According to DFT (PBEsol), AuNi4Sc (F-43m, #216) has a formation energy per atom of -0.42 eV/atom.
At the r2SCAN meta-GGA level, CdMgNSc (P2/m, #10) (1/1 SL) shows a mean atomic volume of 18.1 Å3/atom.
According to r²SCAN+rVV10, CoNi (P4/nmm, #129) has a magnetization M of 1.27 μ_B/atom. Measurements on CoNi (Fm-3m) find a saturation moment per atom of 1.2 μB (extrapolated to 0 K and infinite field, magnetic induction).
At the DFT (PBEsol) level, TiGeO4 (Cmmm) (1 + 1 superlattice) shows a median of the optical transition energies of 6.540 eV.
According to r2SCAN meta-GGA, Cu2Ir4TiZr (P4/mmm, #123) (2/2 SL) (remark: doubtful: the average over energy may be far from the value at the Fermi level itself, and can even change the other way) has a mean density of states in a window of roughly ±0.4 eV centred on EF of 0.715 states/eV per atom.
At the r2SCAN meta-GGA level, Ag2Cd2CsRbSe4 (P-4m2, #115) (2/2 SL) shows an effective mass of electrons of 0.19 mₑ.
According to DFT (PBEsol), Ca2ZnCdP2 (P2/m) (2 + 2 superlattice) has a ΘD (elastic) of 321.8 K.
At the PBEsol+DMFT level, As2Mo (C2/m, #12) shows a theoretical bandgap of 0.00 eV. Experiment gives it a band gap of 0 eV (a metal, no gap).
According to DFT-LDA, a 2D sheet of GeP has a theoretical bandgap of 1.29 eV.
At the DFT (PBEsol) level, BrClCu2I2Na2 (P3m1, #156) (2/2 SL) shows a formation energy per atom of -0.93 eV/atom.
At the DFT (PBEsol) level, BiNi3 (Pm-3m, #221) shows a mean atomic volume of 13.4 Å3/atom.
At the PET-MAD-S 1.6 (machine-learned potential) level, Ag2MgSnTe4 (P-42m, #111) shows a mean atomic volume of 33.6 Å3/atom.
At the DFT (PBEsol) level, GaRbS2 (Ama2, #40) shows a mean atomic volume of 31.4 Å3/atom. As measured, GaRbS2 (C2/c) has a volume of 26.01 Å³/atom (293 K, diffraction).
At the GAM level, Co2FeNi2Pt (Amm2, #38) (1/1 SL) shows a mean density of states in a window of roughly ±0.4 eV centred on EF of 0.976 states/eV per atom, a spin polarisation in the vicinity of the Fermi level of -69.04 % and a maximum spin magnetic moment on a single atom of 2.910 Bohr magnetons.
According to MACE-MPA-0 (machine-learned potential), Mn4FeCoGe2 (P-4m2) (2 + 2 superlattice) has a formation energy per atom of -0.13 eV/atom.
At the v2-sregTM level, Ag3Sn (Imm2, #44) shows a mean density of states in a window of roughly ±0.4 eV centred on EF of 0.286 states/eV per atom.